When GeO$_{4}$Si in P-42$_{1}$m, tetragonal is calculated with PBE, the volume is 9.0 Å3/atom.
We ran PBE on BRe$_{3}$ in Cmcm, orthorhombic and found that its volume is 12.5 Å3/atom. In the lab, it shows a volume of 12.21 Å³/atom (diffraction).
We ran SevenNet-0 (machine-learned potential) on FMgNZn in P-6m2, hexagonal (-1% biaxial strain in the (0001) plane) and found that its volume is 12.3 Å3/atom.
When thiospinel CoNi$_{2}$S$_{4}$ (+1% biaxial strain in the (100) plane) is calculated with PBE, the volume is 15.0 Å3/atom.